First-principles data

[DFT-r2SCAN] Ti3HfC4 (Cmmm), -2% (001) biaxial strain: cell volume per atom = 10.5 Å³/atom
[DFT-PBEsol] Fe2PtPdNi4 (P4/mmm): cell volume per atom = 11.9 Å³/atom
[HISS] ScRh4In3 (R-3m): cell volume per atom = 16.1 Å³/atom
[PET-OMat-S (machine-learned potential)] Ni3CuO (Pm-3m): cell volume per atom = 11.6 Å³/atom
[DFT-PBEsol] La7YO12 (Pm), -0.8% biaxial strain in the (001) plane: cell volume per atom = 15.0 Å³/atom
[rigid-ion Morse (force field)] orthorhombic tridymite (SiO2) (C2221), +0.8% biaxial strain in the (010) plane: cell volume per atom = 15.4 Å³/atom; vs experiment: unstrained SiO2 (C2221): volume 15.08 Å³/atom (diffraction)
[PET-OMat-S (machine-learned potential)] Hg3Sn2Se5 (I4/mmm): cell volume per atom = 25.7 Å³/atom
[DFT-PBEsol] BaNbB4 (P6/mmm): cell volume per atom = 11.6 Å³/atom
[DFT-HSE06] MgY2 (I4/mmm), +0.75% biaxial strain in the (100) plane: cell volume per atom = 30.1 Å³/atom
[PET-OMat-S (machine-learned potential)] CsHg2InTe4 (I222): cell volume per atom = 44.2 Å³/atom
[r2SCAN+SOC] MoFeIr2 (P4/mmm), uniaxial strain ε = +2.4% along [001]: cell volume per atom = 13.6 Å³/atom
[r2SCAN-L] Mg3TiRh4 (P4/mmm): cell volume per atom = 14.8 Å³/atom
[DFT-PBEsol] NbS (P-6m2), +1.5% biaxial strain in the (0001) plane: cell volume per atom = 15.5 Å³/atom; vs experiment: unstrained NbS (P-6m2): volume 15.55 Å³/atom (diffraction)
[DFT-HSE06] Nb4Au3 (P6/mmm): cell volume per atom = 17.7 Å³/atom
[PET-OMat-S (machine-learned potential)] Zr4AlIn (Pm): cell volume per atom = 21.6 Å³/atom
[MACE-MPA-0 (machine-learned potential)] CsK2AsO4 (I-42m), uniaxial strain ε = -1% along [110]: cell volume per atom = 21.3 Å³/atom
[WC] Ta6FeBi2 (P-62m): cell volume per atom = 18.6 Å³/atom
[DFT-r2SCAN] Nb3Pb2 (P4/mbm): cell volume per atom = 20.9 Å³/atom
[DFT-r2SCAN] Hf3C2Sb (P63/mmc), +1.5% (0001) biaxial strain: cell volume per atom = 15.9 Å³/atom
[PET-OMAD-S (machine-learned potential)] Y5ScNi2Zn4 (C2/m): cell volume per atom = 20.1 Å³/atom
[DFT-PBEsol] Sr2Au3AlGe4 (P-4m2), uniaxial strain ε = +1.6% along [001]: cell volume per atom = 20.8 Å³/atom
[DFT-PBEsol] Pt3CuGe6 (R-3m), uniaxial strain ε = +3% along [0001]: cell volume per atom = 17.5 Å³/atom
[r2SCAN+rVV10] tin monoxide (I4/m), +2.4% (100) biaxial strain: cell volume per atom = 21.6 Å³/atom; vs experiment: unstrained SnO (P4/nmm): volume 18.13 Å³/atom (296 K, diffraction)
[N12-SX] In3Al3As2Sb4 (P3m1): cell volume per atom = 29.9 Å³/atom
[DFT-PBEsol] Sc4Bi3Te (Cmmm): cell volume per atom = 25.7 Å³/atom
[N12] BaHg4Sb2 (C2/m): cell volume per atom = 28.1 Å³/atom
[SevenNet-l3i5 (machine-learned potential)] PdPtSi2 (Pmc21): cell volume per atom = 15.3 Å³/atom
[DFT-r2SCAN] nickel germanide (C2/m), +1.5% (001) biaxial strain: cell volume per atom = 13.5 Å³/atom; vs experiment: unstrained NiGe (Pnma): volume 13.40 Å³/atom (diffraction)
[DFT-PBEsol] Ni9AuSb2 (P4/mmm): cell volume per atom = 12.3 Å³/atom
[DFT-PBEsol] zinc sulfide (P3m1), -1% (10-10) biaxial strain: cell volume per atom = 19.0 Å³/atom; vs experiment: unstrained ZnS (8-layer polytype, P63mc): volume 19.71 Å³/atom (diffraction)
[DFT-r2SCAN] FeMnCo2Pd8 (P-31m): cell volume per atom = 14.2 Å³/atom
[DFT-PBEsol] In4AlAs5 (Cm), +0.75% (100) biaxial strain: cell volume per atom = 27.3 Å³/atom